First-principles data

Ti3Si2Ge4 [C2] / r²SCAN / average volume per atom 15.2 Å³ per atom
Cd2Zn3S3Se2 [Imm2] / r²SCAN / average volume per atom 23.0 Å³ per atom
BeZn3SeTe3 [Cm] / r²SCAN / average volume per atom 25.6 Å³ per atom
WCr [Imma] / r²SCAN / average volume per atom 13.7 Å³ per atom
rutile HfO2 [P42/mnm] / TM / average volume per atom 12.5 Å³ per atom [experiment: HfO2 (P21/c): volume 11.53 Å³/atom (diffraction)]
MoWNi4Si6 [Pm] / optPBE-vdW / average volume per atom 13.3 Å³ per atom
Ag2TlAsS4 [I222] / MACE-MPA-0 (machine-learned potential) (remark: doubtful: it relaxed to a cell whose proportions differ from the given one's by over 8%) / average volume per atom 24.8 Å³ per atom
rock salt MgSe / MACE-MPA-0 (machine-learned potential) / average volume per atom 20.8 Å³ per atom
Ba3Sr2Ca [Pm] / GGA-PBEsol / average volume per atom 52.8 Å³ per atom
CdZn3O4 [I-42m] / SevenNet-l3i5 (machine-learned potential) / average volume per atom 13.4 Å³ per atom
CoPt2Ni3 [P-3m1] / EAM (force field) / average volume per atom 12.2 Å³ per atom
GeI2 [P63mc] / rVV10 / average volume per atom 36.6 Å³ per atom [experiment: GeI2 (P-6m2): volume 32.94 Å³/atom (diffraction)]